Simulation summary

Calculations on As4Ga5Sb (space group No. 160) with SevenNet-0 (machine-learned potential) yield a G_VRH of 21.46 GPa, an aggregate Young's modulus Y (VRH) of 56.55 GPa, a C11 of 84.42 GPa, a C12 of 37.12 GPa, a C13 of 33.29 GPa and a C33 of 87.96 GPa.

Calculations on In3Ni2 (space group No. 164) with LDA yield a DOS within ~0.2 eV of EF of 0.328 states/eV per atom.

In the lab, SrPd2 (Fd-3m) shows a volume of 19.97 Å³/atom (diffraction). With r2SCAN, we obtain for cubic Laves phase SrPd2 (space group Fd-3m) a mean atomic volume of 20 Å3/atom.

Calculations on RbPbIrH6 (space group P3m1) with rMGGAC yield a reciprocal of the direction-averaged inverse hole effective mass of 2.163 m_0.

With r2SCAN+D3(BJ), we obtain for Ga3InSTe3 (space group No. 156) a mean atomic volume of 29 Å3/atom.

Calculations on Mg3S4Sn (space group No. 123) with PET-OMAD-S (machine-learned potential) yield a lowest zone-centre optic mode frequency (negative when imaginary) of 63.35 cm-1.

With PBEsol, we obtain for HfNb2C2 (space group Immm) a polycrystalline longitudinal elastic wave velocity vl of 6.505 km s⁻¹, a vt (polycrystal) of 3.813 km s⁻¹ and an elastic-constant Debye temperature TD of 527.3 K.

With PET-MAD-S 1.6 (machine-learned potential), we obtain for HfTi2Zn (space group P4/mmm) (remark: doubtful: it relaxed to a cell whose proportions differ from the given one's by over 8%; without LO-TO splitting) an ω_max(Γ) of 222 cm-1.

Calculations on As3B4In3P4 (space group No. 160) with HSE06 yield a formation enthalpy of -0.1 eV atom⁻¹.

With r2SCAN, we obtain for BaSr3Li3AgAs4 (space group Cm) a formation enthalpy of -1.1 eV atom⁻¹.

Calculations on Br3ClH3I2Li3 (space group No. 8) (under biaxial strain of +1% in the (001) plane) with DD-r2SCANH+SOC yield a calculated minimum direct energy gap of 6.844 eV.

Calculations on AsSc4Se3 (space group No. 65) (under biaxial strain of +3% in the (001) plane) with HSE06 (remark: without LO-TO splitting) yield an ω_max(Γ) of 265 cm-1.

With GFN1-xTB (tight binding), we obtain for GeSi3Sn2 (space group No. 119) a lowest zone-centre optic mode frequency (negative when imaginary) of 27.61 cm-1.

Calculations on GeHfIr (space group No. 187) with PBEsol (remark: without LO-TO splitting) yield an ω_max(Γ) of 245 cm-1.

With r2SCAN+SOC, we obtain for ZrOsSi (space group P-62m) a DOS within ~0.2 eV of EF of 0.450 states/eV per atom.

Calculations on Cl4Cs2F2Ge (space group No. 139) with r2SCAN+D3(BJ)-ATM yield a calculated minimum direct energy gap of 3.551 eV.

Calculations on GaIn3Mg2O8 (space group No. 166) with PET-OMAD-S (machine-learned potential) yield a lowest zone-centre optic mode frequency (negative when imaginary) of 82.69 cm-1, a mean κ_lat (T = 300 K) of 15.45 W m⁻¹ K⁻¹, a κL (⊥ c, 300 K) of 15.28 W m⁻¹ K⁻¹, a κph ∥ c at room temperature of 15.79 W m⁻¹ K⁻¹ and an average lattice thermal conductivity of the isotopically pure crystal at room temperature of 15.51 W m⁻¹ K⁻¹.

With HISS, we obtain for MgTaGe (space group P4/nmm) a DOS within ~0.2 eV of EF of 0.300 states/eV per atom.

With r2SCAN, we obtain for CaCl4Na2 (space group No. 12) a formation enthalpy of -2.3 eV atom⁻¹.

Calculations on NbTaV (space group Imma) with vdW-DF3-opt2 yield a formation enthalpy of 0.1 eV atom⁻¹.

With PBEsol, we obtain for InSn (space group P4/mmm) (+2% uniaxial strain along [100], other dimensions held) a DOS within ~0.2 eV of EF of 0.515 states/eV per atom, an average vF of 11.33 10⁵ m/s and a uniaxial stress (tension positive) of 1.684 GPa.

Calculations on Rh4Ni (space group Immm) with MACE-MPA-0 (machine-learned potential) yield a lowest zone-centre optic mode frequency (negative when imaginary) of 104.4 cm-1.

Calculations on K2TlTaSe4 (space group I-42m) with ωB97X yield a calculated minimum direct energy gap of 7.384 eV.

Calculations on Al2C2Ca (space group No. 164) with PBEsol yield an elastic-constant Debye temperature TD of 850.4 K.

Calculations on Cs2SeI4 (space group I4/mmm) (+2.4% biaxial strain in the (001) plane) with WC yield a mean atomic volume of 51 Å3/atom.

Calculations on Hg2MgS6Zn3 (space group No. 156) with r2SCAN yield a ρ_calc of 5.093 g/cm^3, an avg. NN distance rNN of 2.388 Å, an a-axis length of 3.950 Å, a lattice constant c of 19.65 Å and a mean S-site bond distance (CN = 4) of 2.435 Å.

Calculations on HgS4Zn3 (space group No. 215) with PET-OMat-S (machine-learned potential) yield a mean atomic volume of 22 Å3/atom.

With PBEsol, we obtain for NbV4Zr (space group No. 216) ([111] axis strained uniaxially by +1%) a DOS within ~0.2 eV of EF of 1.715 states/eV per atom, an E_strained − E_unstrained of 0.197 meV/atom and a uniaxial stress (tension positive) of 0.386 GPa.

With SevenNet-l3i5 (machine-learned potential), we obtain for Nb5TaIr2 (space group P-4m2) a bulk elastic modulus of 230 GPa.

Calculations on V3Te (space group Pm-3n) with PBEsol+DMFT yield a maximum long-time d-shell magnetic moment in the paramagnetic phase of 0.164 μB, a largest unscreened (instantaneous) d-shell local moment of 1.902 μB and a quasi-particle mass in units of the bare band mass of 1.289.

Calculations on Al2GaP3 (space group No. 71) with PET-OMAD-S (machine-learned potential) yield a mean atomic volume of 16 Å3/atom.

With PBEsol, we obtain for Hf3TaC4 (space group Pmmm) a formation enthalpy of -1.0 eV atom⁻¹.